Computed values

rev-vdW-DF2 gives PF3 [P63] (at 3 GPa) a lattice constant a of 5.355 Å, a lattice constant c of 4.506 Å, a density of 2.610 g/cm³, a mean distance to the nearest neighbour of 1.610 Å, a shortest distance from P to its first shell of neighbours of 1.610 Å and a longest distance from P to its first shell of neighbours of 1.610 Å.
r2SCAN+rVV10 predicts that TiSn2S6 [P-31m, #162] has a lattice constant a of 6.246 Å, a lattice constant c of 5.891 Å, a density of 3.984 g/cm³ and a mean distance to the nearest neighbour of 2.491 Å.
PBEsol gives Co3Pd4Ni [Pmm2, #25] (uniaxial strain ε = +0.5% along [010]) a lattice constant a of 2.648 Å, a lattice constant b of 4.252 Å, a lattice constant c of 9.042 Å, a density of 10.78 g/cm³, a mean distance to the nearest neighbour of 2.561 Å and a shortest distance from Pd to its first shell of neighbours of 2.554 Å.
r2SCAN+D3(BJ) predicts that C8H32N4O16P4 [I-4, #82] (4 GPa) has a lattice constant a of 9.956 Å, a lattice constant c of 9.733 Å, a density of 1.942 g/cm³, a mean distance to the nearest neighbour of 1.166 Å, a shortest distance from N to its first shell of neighbours of 1.030 Å and a longest distance from N to its first shell of neighbours of 1.040 Å. Measurements on C8H32N4O16P4 (I-4) at ambient pressure find a = 10.746, c = 10.071 Å (diffraction structure refinement).
r2SCAN predicts that L12 Pt3In has a lattice constant a of 4.019 Å, a density of 17.91 g/cm³, a mean distance to the nearest neighbour of 2.842 Å, a shortest distance from Pt to its first shell of neighbours of 2.842 Å and a longest distance from Pt to its first shell of neighbours of 2.842 Å. As measured, it has a = 3.99 Å (Cu3Au type) and a density of 18.33 g/cm³ (yixunite).
HSE06 predicts that wurtzite cadmium telluride has a lattice constant a of 4.636 Å, a lattice constant c of 7.597 Å, a density of 5.638 g/cm³, a mean distance to the nearest neighbour of 2.841 Å, a shortest distance from Te to its first shell of neighbours of 2.841 Å and a longest distance from Te to its first shell of neighbours of 2.846 Å. As measured, it has a = 4.57, c = 7.47 Å (hexagonal) and a density of 5.9 g/cm³ (wurtzite, 300 K).
r2SCAN predicts that RuNiCu5Al [Pmm2] has a lattice constant a of 4.164 Å, a lattice constant b of 5.161 Å, a lattice constant c of 4.446 Å, a density of 8.767 g/cm³ and a mean distance to the nearest neighbour of 2.505 Å.
r2SCAN predicts that La4Pb2O [I4/mmm, #139] has a lattice constant a of 4.863 Å, a lattice constant c of 17.99 Å, a density of 7.696 g/cm³, a mean distance to the nearest neighbour of 2.894 Å, a shortest distance from La to its first shell of neighbours of 2.431 Å and a longest distance from La to its first shell of neighbours of 3.990 Å.
r2SCAN gives Au3Cd [I4/mmm] (+1% uniaxial strain along [110]) a lattice constant a of 4.180 Å, a lattice constant c of 8.303 Å, a density of 16.10 g/cm³, a mean distance to the nearest neighbour of 2.939 Å, a shortest distance from Cd to its first shell of neighbours of 2.939 Å and a longest distance from Cd to its first shell of neighbours of 2.973 Å.
r2SCAN predicts that HfAgF6 [R-3, #148] has a lattice constant a of 5.295 Å, a lattice constant c of 14.96 Å, a density of 5.489 g/cm³ and a mean distance to the nearest neighbour of 2.019 Å.
r2SCAN predicts that RuRh [P-3m1] (+1% uniaxial strain along [11-20]) has a lattice constant a of 2.709 Å, a lattice constant c of 17.19 Å, a density of 12.32 g/cm³, a mean distance to the nearest neighbour of 2.640 Å, a shortest distance from Ru to its first shell of neighbours of 2.619 Å and a longest distance from Ru to its first shell of neighbours of 2.735 Å.
r2SCAN predicts that ordered Cd0.5Hg0.5Se0.5Te0.5 [P4/nmm, #129] has a lattice constant a of 4.126 Å, a lattice constant c of 12.37 Å, a density of 8.193 g/cm³ and a mean distance to the nearest neighbour of 2.833 Å.
PBEsol gives ordered Mg0.5Zn0.5S0.5Se0.5 [R3m, #160] ((10-10) biaxial strain, ε = +2%) a lattice constant a of 3.962 Å, a lattice constant c of 19.93 Å, a density of 3.623 g/cm³, a mean distance to the nearest neighbour of 2.397 Å, a shortest distance from S to its first shell of neighbours of 2.343 Å and a longest distance from S to its first shell of neighbours of 2.454 Å.
PBEsol predicts that manganese tetraboride (MnB4) [Pnnm, #58] (uniaxial strain ε = -0.75% along [001]) has a lattice constant a of 4.576 Å, a lattice constant b of 5.338 Å, a lattice constant c of 2.897 Å, a density of 4.608 g/cm³, a mean distance to the nearest neighbour of 1.769 Å and a shortest distance from Mn to its first shell of neighbours of 2.003 Å. In experiments on unstrained MnB4 (monoclinic), the density is 4.45 g/cm³ (theoretical density).
r2SCAN gives InAl4BAs6 [P3m1, #156] a lattice constant a of 3.974 Å, a lattice constant c of 19.58 Å, a density of 4.237 g/cm³ and a mean distance to the nearest neighbour of 2.381 Å.
r2SCAN predicts that CrBiO3 [Pm-3m, #221] has a lattice constant a of 3.853 Å, a density of 8.971 g/cm³ and a mean distance to the nearest neighbour of 2.086 Å. Experiment gives CrBiO3 (perovskite, C2/c) a density of 8.715 g/cm³ (from unit-cell volume).